Simulation summary

r2SCAN predicts that rhombohedral GaP (space group R-3m, no. 166) has an a-axis length of 3.842 Å and a c-axis length of 19.11 Å. PBEsol predicts that HfTiSi2C4 (space group P3m1) has an a-axis length of 3.229 Å and a c-axis length of 10.88 Å. LDA gives rhombohedral ordered GaP0.5As0.5 (space group R3m, no. 160) an a-axis length of 3.888 Å and a c-axis length of 38.06 Å. PBE predicts that substitutional tungsten on the molybdenum site in lacunar spinel Mo4GaS8 (space group F-43m, no. 216) (1 out of 8) has an a-axis length of 9.813 Å, an average distance from the dopant site to its 9 nearest neighbors of 2.595 Å and a relative change in volume per atom of -0.029 %. PBE+D3(BJ) gives substitutional titanium on the platinum site (next to 6 Se) in trigonal PtSSe (space group P3m1, no. 156) (1 out of 8) an a-axis length of 3.586 Å, a c-axis length of 10.68 Å, an average distance from the dopant site to its 6 nearest neighbors of 2.576 Å and a relative change in volume per atom of 0.499 %. PBEsol predicts that gray tin (Sn) has an a-axis length of 6.537 Å, a mass density of 5.646 g/cm³, an average nearest-neighbor distance of 2.831 Å and a minimum pair distance r_min (H atoms omitted) of 2.831 Å. As measured, it has a = 6.489 Å (α, diamond, below 13 C) and a density of 5765 kg/m³ (α-Sn, 274 K). PBE gives L10 AuAg (space group P4/mmm, no. 123) an a-axis length of 2.909 Å, a c-axis length of 4.209 Å, a mass density of 14.21 g/cm³, an average nearest-neighbor distance of 2.909 Å and a min. internuclear distance of 2.909 Å. PBEsol gives mohite (Cu2SnS3) an a-axis length of 6.605 Å, a unit cell dimension b of 11.44 Å, a c-axis length of 6.631 Å, a mass density of 4.817 g/cm³, an average nearest-neighbor distance of 2.299 Å and a β angle of the conventional unit cell of 109.7 deg. In experiments on it, a = 6.653, b = 11.537, c = 6.665 Å (single crystal, single-crystal X-ray diffraction, on the paper's own axes) and the density is 4.708 g/cm³ (monoclinic, single crystal, X-ray density). LDA predicts that alpha-NaFeO2-type SrHfN2 has an a-axis length of 3.293 Å, a c-axis length of 17.47 Å, a mass density of 8.934 g/cm³, an average nearest-neighbor distance of 2.316 Å and a min. internuclear distance of 2.226 Å. In the lab, SrHfN2 (R-3m) shows a = 3.345, c = 17.678 Å (powder X-ray diffraction). LDA predicts that orthorhombic Cd4STe2Se (space group Pmm2, no. 25) has an a-axis length of 4.365 Å, a unit cell dimension b of 8.738 Å and a c-axis length of 6.129 Å. r2SCAN gives Cs2SnBrClI4 (space group I4mm) an a-axis length of 8.229 Å and a c-axis length of 11.36 Å. PBE predicts that trigonal ordered W0.5Mo0.5N (space group P3m1, no. 156) (at a (0001) biaxial strain of +1%) has an a-axis length of 2.901 Å and a c-axis length of 5.727 Å. PBEsol predicts that substitutional phosphorus on the germanium site in rhombohedral ordered Ge0.1Si0.9 (space group R3m, no. 160) (1 out of 4) has an a-axis length of 3.856 Å, a c-axis length of 46.85 Å, an average distance from the dopant site to its 4 nearest neighbors of 2.337 Å and a relative change in volume per atom of -0.985 %. PBE gives a (110) film of YCu (about 7 Å thick) an a-axis length of 3.477 Å, a unit cell dimension b of 4.917 Å, an average nearest-neighbor distance of 2.930 Å and an out-of-plane distance between the outermost atoms of 4.921 Å. PBEsol predicts that a (0001) film of CrSn2 (about 10 Å thick) has an a-axis length of 5.235 Å, a unit cell dimension b of 9.068 Å, an average nearest-neighbor distance of 2.787 Å and an out-of-plane distance between the outermost atoms of 7.684 Å. LDA predicts that full-Heusler TiRu2Al has an a-axis length of 5.984 Å.